Computed values

- GeNiRuSi in P1, triclinic, 4 + 4 superlattice: DFT (PBE) mean distance from Ni to its 13 nearest neighbours 2.674 Å
- BaClF in P4/nmm, tetragonal: revPBE volume 25.3 Å³/atom; vs measured: volume = 23.25 Å³/atom (diffraction)
- SSb2SeTe, nanosheet, two layers, parallel, Te over Sb: PBE+D3 (remark: doubtful) ionization energy 5.83 eV
- ordered SrSe0.5S0.5 in P4/mmm, tetragonal, 1 + 1 superlattice: PET-MAD-S 1.6+D3(BJ) (machine-learned potential) volume 28.7 Å³/atom
- L10 NiPd in P4/mmm, tetragonal, 1 + 1 superlattice: RPBE net moment 0.56 μB/atom
- ordered In0.5Ga0.5Se0.5Te0.5, nanosheet, two layers, turned 180°, Te over a hollow: PBE+D3(BJ) lattice constant a 4.062 Å, mean distance to the nearest neighbour 2.649 Å, height between the outermost atoms 13.42 Å, spacing of the two layers' centres 8.231 Å
- cristobalite-like germanium diselenide in I-42d, tetragonal: revPBE theoretical band gap 1.62 eV; vs measured: GeSe2 (P21/c): band gap = 2.74 eV (at an unstated temperature)
- PbSeSnTe in P4/mmm, tetragonal: DFT (PBEsol) energy of formation -0.36 eV/atom
- CuGeLi2 in F-43m, cubic: MACE-MPA-0 (machine-learned potential) energy of formation -0.32 eV/atom
- SbBiSeTe2, sheet, two layers, parallel, Te over Se: PBEsol+D3 (remark: doubtful) electron affinity 4.53 eV
- ordered ZnTe0.25Se0.25S0.5 in P-4m2, tetragonal, 1 + 1 superlattice: DFT (PBE) mean electron mass 0.12 m_e
- ordered W0.75Mo0.25 in P2/m, monoclinic: PW91 density of states within about 0.4 eV of the Fermi level 0.526 states/eV per atom
- cesium tetrafluoroaluminate in I-4m2, tetragonal: rSCAN hole mass (harmonic mean over directions) 5.123 m_e
- ordered Cs0.5K0.5SnI3 in P4/mmm, tetragonal, 1 + 1 superlattice: PET-OMat-S+D3(BJ) (machine-learned potential) energy of formation -1.17 eV/atom
- bismuth telluride, nanosheet, two layers, turned 180°, Te over a deeper Te: rSCAN theoretical band gap 0.87 eV
- ordered AlSb0.5As0.5 in Pmn2_1, orthorhombic, 2 + 2 superlattice: PET-MAD-S 1.6 (machine-learned potential) volume 26.1 Å³/atom
- AgNaSe in P4/nmm, tetragonal, 1 + 1 superlattice: DFT (PBEsol) volume 22.7 Å³/atom
- molybdenum disulfide, nanosheet: r2SCAN+rVV10 electron affinity 4.23 eV
- Li2CuHgSb2 in P3m1, 1 + 1 superlattice: SevenNet-0 (machine-learned potential) shear modulus (Hill average) 9.89 GPa, Young's modulus (Hill average) 27.91 GPa, highest zone-centre vibration of the computed cell 258.0 cm⁻¹
- gallium selenide, nanosheet: PBEsol+D3(BJ) electron affinity 3.95 eV
- Ge4S2TeSe in Pm, 3 + 3 superlattice: rVV10 energy of formation -0.27 eV/atom
- Ag2CoSn in Pm: r2SCAN meta-GGA density of states within about 0.4 eV of the Fermi level 0.445 states/eV per atom, spin polarisation near the Fermi level -40.08 %, largest spin moment on one atom 1.717 μB
- Sn2SiGeC4 in P3m1, 1 + 1 superlattice: DFT (PBE) theoretical band gap 1.23 eV
- cubic aluminum phosphide: HSE06 hybrid DFT theoretical band gap 2.44 eV; vs measured: band gap = 2.45 eV (300 K, indirect absorption edge)
- NiPdPt2Si4 in Pm, monoclinic, 1 + 1 superlattice: DFT (PBE) density of states within about 0.4 eV of the Fermi level 0.277 states/eV per atom
- AlAsGaInP2 in Pmm2, orthorhombic, 1 + 1 superlattice: DFT (PBE) (remark: doubtful) mean electronic relative permittivity 10.94, long-wavelength refractive index (mean over directions) 3.307
- Pb2CSi in R3m: DFT (PBEsol) density 7.925 g/cm³, mean distance to the nearest neighbour 2.393 Å, lattice constant a 4.021 Å, lattice constant c 20.40 Å, mean distance from Si to its 4 nearest neighbours 2.621 Å
- ordered LaAl0.5Ga0.5O3 in P4/mmm, tetragonal, 1 + 1 superlattice: DFT (PBEsol) density 6.999 g/cm³, mean distance to the nearest neighbour 2.051 Å, lattice constant a 3.822 Å, lattice constant c 7.644 Å, mean distance from Al to its 6 nearest neighbours 1.893 Å, mean distance from Ga to its 6 nearest neighbours 1.928 Å
- TaSbNb2C2S2 in Pmm2, 1 + 1 superlattice: PBE+rVV10L density of states within about 0.4 eV of the Fermi level 0.306 states/eV per atom
- indium monoselenide, nanosheet, two layers, turned 180°, Se over a hollow: DFT (PBEsol) electron affinity 4.49 eV
- B2CTe, nanosheet, two layers, turned 180°, B over B: DFT-LDA density of states within about 0.2 eV of the Fermi level 0.218 states/eV per atom
- Ni6GaGe in P4/mmm, 2 + 2 superlattice: CHGNet 0.3.0 (machine-learned potential) volume 11.4 Å³/atom